{"formula": "ordered BeSe₀.₂₅S₀.₇₅", "sg": "P-43m", "xc": "HSE06@PBE", "theoretical smallest valence-to-conduction band gap at the same k-point [eV]": 3.531}
{"formula": "α-beryllium chloride", "sg": "Ibam", "case": "+3% uniaxial strain along [001]", "xc": "r2SCAN+D3(BJ)", "theoretical smallest valence-to-conduction band gap at the same k-point [eV]": 7.312}
{"formula": "vacancy-ordered double perovskite cesium hexabromoplatinate", "experiment": "optical gap = 1.88 eV (powder)", "xc": "PBE0", "theoretical smallest valence-to-conduction band gap at the same k-point [eV]": 3.128}
{"formula": "cinnabar-type mercury telluride", "case": "+2.25% biaxial strain in the (0001) plane, other dimensions held", "experiment": "unstrained HgTe (F-43m): band gap = 0.0 eV (300 K)", "xc": "DFT-PBEsol", "theoretical smallest valence-to-conduction band gap at the same k-point [eV]": 0.493}
{"formula": "m-hafnium oxide", "experiment": "smallest direct gap = 5.61 eV (monoclinic, powder, 300 K, diffuse reflectance)", "xc": "HSE06@PBE", "theoretical smallest valence-to-conduction band gap at the same k-point [eV]": 5.948}
{"formula": "Al₃As₂Sb", "sg": "P3m1", "xc": "DFT-PBEsol", "theoretical smallest valence-to-conduction band gap at the same k-point [eV]": 0.647}
{"formula": "AlAuSe₂", "sg": "Pmn2₁", "case": "-1.2% uniaxial strain along [100]", "xc": "PBE0@PBE", "remark": "doubtful: the step to a band edge, which was taken from another method's bands, may not hold here", "theoretical smallest valence-to-conduction band gap at the same k-point [eV]": 1.621}
{"formula": "2H-SnS2", "sg": "P-3m1", "case": "+1.6% biaxial strain in the (0001) plane, other dimensions held", "experiment": "unstrained SnS2 (P-3m1): smallest direct gap = 2.88 eV (optical measurement)", "xc": "GLLB-SC", "theoretical smallest valence-to-conduction band gap at the same k-point [eV]": 2.517}
{"formula": "ordered In₁.₅Ga₀.₅O₃", "sg": "R3", "case": "+3% biaxial strain in the (0001) plane", "xc": "PBE0@PBE", "theoretical smallest valence-to-conduction band gap at the same k-point [eV]": 3.082}
{"formula": "GeZr2O6", "sg": "Immm", "case": "on the lattice of HfZr2O6", "xc": "DFT-PBE", "theoretical smallest valence-to-conduction band gap at the same k-point [eV]": 0.840}
{"formula": "A-lanthanum oxide", "case": "+3% uniaxial strain along [11-20], other dimensions held", "experiment": "La2O3 (C-form, Ia-3): optical gap = 5.6 eV (film, onset of strong absorption, UV absorption edge)", "xc": "GW (G₀W₀@PBE)", "theoretical smallest valence-to-conduction band gap at the same k-point [eV]": 5.279}
{"formula": "Ti₂ZrBa₃O₉", "sg": "Pmm2", "case": "at 5 GPa", "xc": "HSEsol", "theoretical smallest valence-to-conduction band gap at the same k-point [eV]": 3.901}
{"formula": "2H-molybdenum ditelluride", "sg": "P6₃/mmc", "case": "+1.5% uniaxial strain along [11-20]", "experiment": "MoTe2 (P63/mmc): smallest direct gap = 1.06 eV (roughly, as the A exciton's energy, at an unstated temperature, by spectroscopic ellipsometry, on exfoliated multilayer flakes)", "xc": "hybrid DFT (HSE06)", "theoretical smallest valence-to-conduction band gap at the same k-point [eV]": 1.361}
{"formula": "Ga6NP5", "sg": "C222", "case": "+2.4% biaxial strain in the (001) plane, other dimensions held", "xc": "DFT-PBE", "theoretical smallest valence-to-conduction band gap at the same k-point [eV]": 0.541}
{"formula": "InAlO₃", "sg": "R3c", "case": "-4.5% uniaxial strain along [11-20]", "xc": "PBE+D3", "theoretical smallest valence-to-conduction band gap at the same k-point [eV]": 2.696}
{"formula": "wurtzite boron phosphide", "experiment": "BP (F-43m): smallest direct gap = 4.25 eV (film, photo- and electroreflectance)", "xc": "HSE06@PBE", "theoretical smallest valence-to-conduction band gap at the same k-point [eV]": 3.600}
{"formula": "3C-germanium carbide", "case": "-2% biaxial strain in the (001) plane", "xc": "GFN1-xTB (tight binding)", "theoretical smallest valence-to-conduction band gap at the same k-point [eV]": 3.243}
{"formula": "ordered Na₀.₅Li₀.₅TaO₃", "sg": "R3", "case": "-1.5% uniaxial strain along [11-20]", "xc": "DFT-PBEsol", "theoretical smallest valence-to-conduction band gap at the same k-point [eV]": 3.291}
{"formula": "ordered Ga₀.₇₅Al₀.₂₅As", "sg": "Pm", "case": "+1.5% shear strain between [001] and [100]", "experiment": "Ga0.75Al0.25As (alloy, F-43m): band gap = 1.81 eV (film, 300 K, direct, reflectivity)", "xc": "hybrid DFT (HSE06)", "theoretical smallest valence-to-conduction band gap at the same k-point [eV]": 1.222}
{"formula": "ordered ScGa₀.₅Al₀.₅O₃", "sg": "R3", "case": "-1.5% biaxial strain in the (0001) plane", "xc": "HSEsol", "theoretical smallest valence-to-conduction band gap at the same k-point [eV]": 6.453}
{"formula": "CuAu-ordered Al₀.₅Ga₀.₅N", "xc": "revPBE+D3(BJ)", "theoretical smallest valence-to-conduction band gap at the same k-point [eV]": 2.736}
{"formula": "barium calcium tungstate (Ba₂CaWO₆)", "sg": "I4/m", "experiment": "optical gap = 3.6 eV (at room temperature, from the onset of optical absorption)", "xc": "GLLB-SC", "theoretical smallest valence-to-conduction band gap at the same k-point [eV]": 5.345}
{"formula": "rutile TiO2", "sg": "P42/mnm", "experiment": "smallest direct gap = 3.2 eV (rutile)", "xc": "hybrid DFT (HSE06)", "theoretical smallest valence-to-conduction band gap at the same k-point [eV]": 3.258}
{"formula": "AlGaInP₃", "sg": "Imm2", "case": "-1.5% biaxial strain in the (001) plane", "xc": "GLLB-SC", "theoretical smallest valence-to-conduction band gap at the same k-point [eV]": 2.455}